DFT (PBE) predicts that a B substitutional on C (BC) in LiC (Immm) (doped at 1 in 16, biaxially strained by -1.5% in the (100) plane) has a lattice constant a of 3.674 Å, a lattice constant b of 4.757 Å, a lattice constant c of 5.286 Å, a mean distance from the doped site to its nearest neighbour of 1.370 Å and a change in volume per atom of 0.497 %.
DFT (PBE) predicts that In substituting for Al (next to 11 Al and 4 Pt) in PtCuAl4 (Cmme) (1 in 24) has a lattice constant a of 5.237 Å, a lattice constant b of 8.620 Å, a lattice constant c of 8.533 Å, a mean distance from the doped site to its 15 nearest neighbours of 3.107 Å and a change in volume per atom of 1.325 %.
PBE+D3(BJ) predicts that a Cl substitutional on Se (ClSe) (next to 3 W) in WNbSe4 (P-6m2) (2.78% Cl doping) has a lattice constant a of 3.342 Å, a lattice constant c of 12.67 Å, a mean distance from the doped site to its 3 nearest neighbours of 2.484 Å and a change in volume per atom of -0.309 %.
DFT (PBEsol) predicts that MoNbB4 (Pmmm) has a lattice constant a of 3.055 Å, a lattice constant b of 3.294 Å and a lattice constant c of 5.287 Å.
r²SCAN+D3(BJ) predicts that CdPSe3 (R-3) has a lattice constant a of 6.518 Å and a lattice constant c of 20.13 Å. When CdPSe3 (R-3) is measured, a = 6.51 Å.
DFT (PBEsol) gives ordered Sn0.25Si0.25Ge0.5 (R3m) a lattice constant a of 4.121 Å, a lattice constant c of 20.26 Å, a density of 4.882 g/cm³, a mean distance to the nearest neighbour of 2.464 Å and a shortest distance between two atoms other than H of 2.396 Å.
DFT (PBE) gives Al13Os4 (C2/m) a lattice constant a of 17.72 Å, a lattice constant b of 4.241 Å, a lattice constant c of 7.814 Å and a β of the conventional cell of 115.8 °.
PBE+D3(BJ) gives a B substitutional on C (BC) in SiC (silicon carbide) (C2/m) (1-in-14 replacement) a lattice constant a of 3.716 Å, a lattice constant b of 9.766 Å, a lattice constant c of 3.160 Å, a mean distance from the doped site to its nearest neighbour of 1.473 Å and a change in volume per atom of -0.019 %.
PBE+D3(BJ) gives In4TeSe2S (P3m1) a lattice constant a of 4.068 Å and a lattice constant c of 16.92 Å.
r²SCAN+D3(BJ) predicts that Cl substituting for S (site 1 of 2) in Mo4S2Se5Te (P3m1) (1 in 6) has a lattice constant a of 3.303 Å, a lattice constant c of 25.91 Å, a mean distance from the doped site to its 3 nearest neighbours of 2.535 Å and a change in volume per atom of 0.190 %.
PBE+D3(BJ) gives As substituting for Se (next to 3 In) in InGaSeTe (P3m1) (1 in 8) a lattice constant a of 4.064 Å, a lattice constant c of 16.58 Å, a mean distance from the doped site to its 3 nearest neighbours of 2.612 Å and a change in volume per atom of -1.114 %.
DFT (r2SCAN) gives CuCd3Th8 (P422) (remark: doubtful: the k-mesh, or the interpolation on it, may be too coarse) a lattice constant a of 7.838 Å and a lattice constant c of 5.603 Å.
DFT (PBEsol) gives a Hf substitutional on Ti (HfTi) in h-Al2Ti (1-in-12 replacement) a lattice constant a of 3.914 Å, a lattice constant b of 12.12 Å, a lattice constant c of 3.976 Å, a mean distance from the doped site to its 12 nearest neighbours of 2.853 Å and a change in volume per atom of 0.962 %.
DFT (PBE) predicts that a Hf substitutional on Nb (HfNb) in NbK2SbO6 (Fm-3m) (1-in-4 replacement) has a lattice constant a of 8.077 Å, a mean distance from the doped site to its 6 nearest neighbours of 2.072 Å and a change in volume per atom of 1.414 %.
DFT (PBE) gives a Pb substitutional on In (PbIn) in InBP2 (R3m) (1-in-7 replacement) a lattice constant a of 3.667 Å, a lattice constant c of 19.18 Å, a mean distance from the doped site to its 4 nearest neighbours of 2.594 Å and a change in volume per atom of 0.637 %.
PBE+D3(BJ) predicts that a P substitutional on Se (PSe) (site 3 of 7) in ordered MoS0.25Se1.75 (P3m1) (1-in-21 replacement) has a lattice constant a of 3.262 Å, a lattice constant c of 24.96 Å, a mean distance from the doped site to its 3 nearest neighbours of 2.412 Å and a change in volume per atom of -1.217 %.
rev-vdW-DF2 gives 2H-tungsten ditelluride (ε_biaxial = -1.5%, strain plane (0001)) a lattice constant a of 3.496 Å and a lattice constant c of 14.20 Å.
DFT-LDA predicts that AgTi (P4/nmm) has a lattice constant a of 2.841 Å, a lattice constant c of 7.937 Å, a density of 8.072 g/cm³, a mean distance to the nearest neighbour of 2.790 Å and a shortest distance between two atoms of 2.739 Å. Experiment gives it a = 2.903 Å.
DFT (PBEsol) predicts that Y2La4O9 (P-1) has a lattice constant a of 3.854 Å, a lattice constant b of 7.040 Å and a lattice constant c of 8.927 Å.
DFT (r2SCAN) predicts that a B substitutional on C (BC) (site 3 of 4) in GeSi4C4Sn (R3m) (8.33% B doping) has a lattice constant a of 3.312 Å, a lattice constant c of 42.19 Å, a mean distance from the doped site to its 4 nearest neighbours of 1.999 Å and a change in volume per atom of 1.877 %.
DFT (r2SCAN) gives Cl substituting for O (next to 2 Ga and 1 Lu) in LuYGa2O6 (Imm2) (8.33% Cl) a lattice constant a of 5.453 Å, a lattice constant b of 8.214 Å, a lattice constant c of 5.433 Å, a mean distance from the doped site to its 3 nearest neighbours of 2.496 Å and a change in volume per atom of 11.44 %.
PBE+D3(BJ) gives SnTiSe4 (P2/m) a lattice constant a of 5.798 Å, a lattice constant b of 3.643 Å, a lattice constant c of 6.599 Å, a density of 5.748 g/cm³, a mean distance to the nearest neighbour of 2.595 Å and a β of the conventional cell of 90.39 °.
DFT (PBE) gives C40 VSi2 (P6422) a lattice constant a of 4.577 Å, a lattice constant c of 6.378 Å, a density of 4.611 g/cm³, a mean distance to the nearest neighbour of 2.495 Å and a shortest distance between two atoms of 2.487 Å. As measured, it has a = 4.6, c = 6.4 Å (hexagonal) and a density of 4.5 g/cm³ (hexagonal).
DFT (PBE) gives F substituting for O (site 2 of 6) in MgZn5O6 (P3m1) (1 in 18) a lattice constant a of 3.301 Å, a lattice constant c of 15.93 Å, a mean distance from the doped site to its 4 nearest neighbours of 2.219 Å and a change in volume per atom of 1.808 %.